Formula  Symmetry  experimental value  Method  Remark  Magnetic moment [μB/atom]
AsMgNa₅Si  Pmmn  -  DFT (PBE)  -  0.00
cubic perovskite CsF₃Yb  -  -  r2SCAN+rVV10  -  0.00
La3Bi2Sb  P-3m1  -  DFT (r2SCAN)  -  0.00
LuZrFe4  F-43m  -  DFT (r2SCAN)  -  1.17
MoRu5H2  Cm  -  DFT (PBE)  -  0.00
HfMnAs  P4/nmm  -  DFT (r2SCAN)  -  0.80
FGa₃O₄  P-3  -  r2SCAN+rVV10  -  0.00
orthorhombic gadolinium nickelate  -  saturation moment per atom 1.5 μB (powder, in a saturating field, 2 K, magnetization to 14 T)  DFT (PBE)  -  1.60
CrCuSeTe  P3m1  -  r2SCAN+rVV10  -  0.75
Rb2V5O10  P1  -  r2SCAN+U  the magnetic order is undecided  0.41
CuFe₂LiSe₂Te₂  P222₁  -  DFT (PBEsol)  -  0.00
iron arsenic sulfide  Fdd2  -  DFT (r2SCAN)  -  0.00